Within WC, the (11-20) facet of Al₂InAsSb₂ (P3m1, No. 156) (6.6 Å thin film) is found to have an ionization potential of 4.99 eV. Within MACE-MPA-0 (machine-learned potential), YLaSiGeO7 (P1) is found to have a bulk modulus of 111 GPa. The (100) surface of BeZn4Se5 (I-4m2) (5.9 Å film) was studied in PET-OMat-S (machine-learned potential), where its surface energy equals 0.35 J/m². Within DFT (PBEsol), Al₃NP₂ (Pm, No. 6) is found to have a formation energy of -0.69 eV per atom. KLaZr2O6 (I-42m) was studied in DFT (PBEsol), where its volume equals 13.7 Å³ per atom. The (11-20) facet of hexagonal WO₃ (P6/mmm, No. 191) (12.4 Å thin film) was studied in DFT (PBE), where its electron affinity equals 6.03 eV. Experiment gives WO3 (P21/c) an electron affinity of 6.4 eV. Within DFT (PBEsol), AlAs is found to have a volume of 22.9 Å³ per atom. Experimentally, it has a volume of 22.67 Å³/atom (diffraction). A neutral missing nitrogen atom (V(N)) (next to 1 Al, 2 Ga and 1 In) in AlGaInN₃ (Cm, No. 8) (36 atoms per supercell) was studied in DFT (PBE), where its theoretical widest gap near the Fermi level equals 1.571 eV and its theoretical gap between filled and empty levels equals 0.000 eV. Neutral iridium on the cobalt site (Ir(Co)) in Al₃NiCoIr (P4mm, No. 99) (supercell size: 24 atoms, reference: pure elements) was studied in PET-OMat-S (machine-learned potential), where its formation energy equals -0.64 eV. KYF4 (R-3m) was studied in DFT (PBEsol), where its formation energy equals -3.71 eV per atom. Within r2SCAN meta-GGA, the (0001) surface of Ti3Pb (P63/mmc) (9.5 Å film) is found to have a surface energy of 1.50 J/m². Neutral silicon on the germanium site (Si(Ge)) (site 5 of 5) in ordered Si₀.₅Ge₂.₅N₄ (Pm, No. 6) (supercell size: 28 atoms, reference: pure elements) was studied in DFT (PBE) (remark: doubtful: it includes the strain energy of another functional's geometry), where its formation energy equals -2.44 eV. The (100) facet of AgLiNa₃Cl₃Br₂ (Imm2, No. 44) (6.0 Å thin film) was studied in DFT (PBEsol), where its electron affinity equals 3.57 eV. Within DFT-LDA, a platinum-for-cobalt substitution (Pt(Co)) (site 3 of 3) in NiCo₃B₂ (Cmmm, No. 65) (with 16.7% platinum) is found to have a density of states within about 0.4 eV of the Fermi level of 1.057 states/eV per atom, a spin polarisation near the Fermi level of -27.47 %, a net spin moment of the cell of 3.196 μB and a largest spin moment on one atom of 0.748 μB. Within DFT (PBEsol), Y2Sc2InN5 (I4mm) (remark: doubtful: the gap is so narrow that the bands may be inverted) is found to have a hole mass (harmonic mean over directions) of 0.379 m_e. A nanosheet of WTaS₂Se₂ (Cm, No. 8) (1L) was studied in PBE+D3(BJ), where its mean distance to the nearest neighbour equals 2.477 Å, its height between the outermost atoms equals 3.392 Å, its lattice constant a equals 3.304 Å and its lattice constant b equals 5.729 Å. A neutral missing sulfur atom (V(S)) in demicheleite-(Cl) (BiSCl) (supercell size: 24 atoms, reference: pure elements) was studied in DFT-LDA, where its formation energy equals 1.61 eV. Within AM05, neutral hydrogen at an interstitial site (Hᵢ) in vacancy-ordered double perovskite SnCs₂Cl₆ (supercell size: 36 atoms, reference: pure elements) (remark: doubtful: it includes the strain energy of another functional's geometry) is found to have a formation energy of 0.92 eV. Mg₂CdO₃ (R3, No. 146) was studied in r2SCAN meta-GGA, where its mean electron effective mass equals 0.30 electron masses. A sheet of LiBiCl4 (C2/m) (2 layers) was studied in PBE+D3(BJ), where its cleavage energy equals 0.19 J/m². The (100) facet of MgO (P4₂/mnm, No. 136) (5.6 Å thin film) was studied in MACE-MPA-0 (machine-learned potential), where its surface energy equals 0.82 J/m². Experimentally, MgO (NaCl type, Fm-3m) has a surface energy of 1.15 J/m² ((100) face). Within DFT (PBEsol), Se substituting for N (site 6 of 8) in GeSi2N4 (Pm) (1 in 16) is found to have a net spin moment of the cell of 1 μB and a largest spin moment on one atom of 0.117 μB. Within DFT (PBEsol), M'-TaYO₄ (P2/c, No. 13) is found to have a volume of 12.1 Å³ per atom. In experiments on it, the volume is 12.25 Å³/atom (diffraction). Within r2SCAN meta-GGA, the (001) surface of rock-salt TiN (Fm-3m) (8.5 Å film) is found to have a density of states within about 0.2 eV of the Fermi level of 0.511 states/eV per atom. ordered Sn₀.₅Ge₀.₅O₂ (F222, No. 22) was studied in rigid-ion Morse (force field), where its energy of mixing from SnO2 and GeO2 in the I41/amd structure equals 41.02 meV/atom. Within HSE06 hybrid DFT, a nanosheet of CrVBr₃Cl₃ is found to have a theoretical band gap of 2.68 eV. The (11-20) facet of SnCdPAs (R3m, No. 160) (4.2 Å thin film) was studied in DFT (PBEsol), where its theoretical smallest direct gap equals 1.286 eV. Neutral titanium on the chromium site (Ti(Cr)) in CrTiC₂ (R-3m, No. 166) (supercell size: 28 atoms, reference: pure elements) was studied in DFT (PBE) (remark: doubtful: it includes the strain energy of another functional's geometry), where its formation energy equals -1.54 eV. Within DFT (PBEsol), MoVSe4 (P-6m2) is found to have a density of states within about 0.4 eV of the Fermi level of 0.336 states/eV per atom, a spin polarisation near the Fermi level of -14.58 % and a largest spin moment on one atom of 0.668 μB. Within DFT (PBEsol), Cd substituting for Ga in GaP (P3m1) (1 in 18) is found to have a lattice constant a of 3.844 Å, a lattice constant c of 6.336 Å, a mean distance from the doped site to its 4 nearest neighbours of 2.483 Å and a change in volume per atom of 1.007 %. Within DFT (PBE), the (11-20) facet of SnPbSe₂ (R-3m, No. 166) (6.4 Å thin film) (remark: doubtful: it includes the strain energy of another functional's geometry) is found to have a surface energy of 0.46 J/m². Ti₂HfN₃ (Immm, No. 71) was studied in r2SCAN meta-GGA (remark: doubtful: it includes the strain energy of another functional's geometry), where its energy of mixing from HfN and TiN in the Fm-3m structure equals 10.68 meV/atom.